Q: What does DFT (r2SCAN) give for Ti3Pd (Pm-3n) (remark: the magnetic order is undecided)?
A: The maximum local moment m_max is 0.44 μ_B, the magnetic polarization J is 0.09 T, the absolute value of the spin polarization at EF is 0.00 % and the FM stabilisation energy against the most favourable competing order is -6 meV per magnetic atom.

Experimentally, CoCsO2 (Cmce) has an ordered moment of 2.628 μB (for Co, 300 K, neutron powder diffraction).
Task: estimate the r²SCAN+U result for CoCsO2 (Cmce).
Answer: maximum local moment m_max 2.70 μ_B, magnetic polarization J 0.00 T and FM stabilisation energy against the most favourable competing order -208 meV per magnetic atom

When Mn2AlB2 (Cmmm) is measured, the ordered moment is 0.71 μB (for Mn, 1.6 K, neutron powder diffraction).
Q: What does DFT (r2SCAN) give for MAB phase manganese aluminum boride (Cmmm)?
A: The maximum local moment m_max is 2.39 μ_B, the magnetic polarization J is 0.00 T, the absolute value of the spin polarization at EF is 0.00 % and the FM stabilisation energy against the most favourable competing order is -126 meV per magnetic atom.

Q: What does DFT (r2SCAN) give for CuBF5 (C2/c)?
A: The maximum local moment m_max is 0.76 μ_B, the magnetic polarization J is 0.00 T and the FM stabilisation energy against the most favourable competing order is -17 meV per magnetic atom.

In the lab, BaNiF4 (Cmc21) shows an ordered moment of 2 μB (for Ni, roughly, at 4.2 K, by neutron diffraction, on a powder).
Task: estimate the hybrid DFT (HSE06) result for barium nickel fluoride (Cmc2_1).
Answer: maximum local moment m_max 1.74 μ_B, magnetic polarization J 0.00 T and FM stabilisation energy against the most favourable competing order -28 meV per magnetic atom

Task: estimate the r²SCAN+U result for TiMnBa4O8 (Cmmm).
Answer: maximum local moment m_max 2.64 μ_B, magnetic polarization J 0.00 T and FM stabilisation energy against the most favourable competing order -6 meV per magnetic atom

Task: estimate the r²SCAN+rVV10 result for Mn2GeC (P6_3/mmc).
Answer: maximum local moment m_max 2.07 μ_B, magnetic polarization J 0.00 T, absolute value of the spin polarization at EF 0.00 % and FM stabilisation energy against the most favourable competing order -59 meV per magnetic atom

Task: estimate the DFT (r2SCAN) result for Pt3TmSi2 (Imma) (remark: 4f moments left out; the magnetic order is undecided).
Answer: maximum local moment m_max 0.09 μ_B, magnetic polarization J 0.03 T and absolute value of the spin polarization at EF 13 %

Task: estimate the DFT (r2SCAN) result for Ti16LiC8As7 (P-6m2) (remark: the magnetic order is undecided).
Answer: maximum local moment m_max 0.14 μ_B, magnetic polarization J 0.03 T, absolute value of the spin polarization at EF 3 % and FM stabilisation energy against the most favourable competing order 0.0 meV per magnetic atom

Q: What does DFT (r2SCAN) give for Os6Sr4O19 (I23)?
A: The maximum local moment m_max is 0.61 μ_B, the magnetic polarization J is 0.00 T and the FM stabilisation energy against the most favourable competing order is -43 meV per magnetic atom.

Task: estimate the DFT (r2SCAN) result for CuRb2F5 (Pnma).
Answer: maximum local moment m_max 1.14 μ_B, magnetic polarization J 0.00 T and FM stabilisation energy against the most favourable competing order -91 meV per magnetic atom

Task: estimate the DFT (r2SCAN) result for Co3Fe2Th (Cmmm).
Answer: maximum local moment m_max 2.76 μ_B, magnetic polarization J 1.18 T, absolute value of the spin polarization at EF 61 % and FM stabilisation energy against the most favourable competing order 62 meV per magnetic atom